{"compound": "ordered Cd0.6Mg0.4Se", "space_group": "R3m", "system": "+2.4% shear strain between [1-100] and [11-20]", "method": "HSE06 hybrid DFT", "calculated E_g [eV]": 1.9}
{"compound": "F", "space_group": "R-3m", "method": "r2SCAN meta-GGA", "calculated E_g [eV]": 3.4}
{"compound": "SnGe5S2Te4", "space_group": "Cm", "system": "-2% uniaxial strain along [100]", "method": "HSE06 hybrid DFT", "remark": "doubtful: the cells may differ in a second way, such as a distortion that only some of them made, so their differences needn't come from the stated change", "calculated E_g [eV]": 0.5}
{"compound": "AgAuS2", "space_group": "C2/m", "method": "rVV10", "calculated E_g [eV]": 0.0}
{"compound": "La2AuO2", "space_group": "I4/mmm", "method": "OFR2", "calculated E_g [eV]": 0.0}
{"compound": "Fr2CuAgS4", "space_group": "Amm2", "method": "AM05+U", "calculated E_g [eV]": 0.9}
{"compound": "K2CuIrH6", "space_group": "P-3m1", "method": "GW (G₀W₀@r2SCAN)", "calculated E_g [eV]": 3.3}
{"compound": "Nb2Al", "space_group": "I4/mmm", "method": "HSEsol+SOC", "calculated E_g [eV]": 0.0, "experiment": "Nb2Al (P42/mnm): band gap = 0 eV (a metal, no gap)"}